Simulation summary

B2 MgY (space group Pm-3m) / DFT (LDA) / volume: 25.5 Å³ per atom; vs measured: volume 27.37 Å³/atom (diffraction)